First-principles data

B1 indium(III) nitride | PET-MAD-S 1.6 (machine-learned potential) | volume per atom 12.6 Å3/atom; vs experiment: InN (P63mc): volume = 15.39 Å³/atom (diffraction)
ordered In$_{0.6}$Ga$_{0.4}$P$_{0.6}$As$_{0.4}$ (Imm2) | LDA | CBM effective mass 0.03 m₀
cadmium(II) chloride, free-standing 2D crystal | GGA-PBEsol | ionization potential (IP) 7.89 eV
AgNbS$_3$ (R3c), +3.6% uniaxial deformation along [1-100] | HSE06@PBE | calculated smallest direct gap 1.063 eV
Ga6P2AsSb3 (Pm) | PET-MAD-S 1.6 (machine-learned potential) (remark: without LO-TO splitting) | highest Γ-point phonon frequency 335 cm^-1
HfSnO$_4$ (Cmmm) | GW (G₀W₀@PBE) | calculated smallest direct gap 3.729 eV
MgMnS$_2$ (C2/m), [001]–[010] shear strain: +2.25% | GGA-PBE | CBM effective mass 1.18 m₀
AlB5Sb6 (P-62m) | PBE+D3 | volume per atom 24.5 Å3/atom
TlSnCrF$_7$ (Cmcm) | PBE+U | maximum local spin moment 3.770 μ_B
BZO (I4/m) | SCAN | CBM effective mass 1.73 m₀
ordered Ba$_{0.5}$Sr$_{0.5}$TiO$_3$ (Pmm2) | PET-OMAD-S (machine-learned potential) | volume per atom 12.2 Å3/atom
TiV$_2$NbO$_8$ (Pmmm) | RPBE (remark: doubtful: it includes the strain energy of another functional's geometry) | formation energy -2.40 eV/atom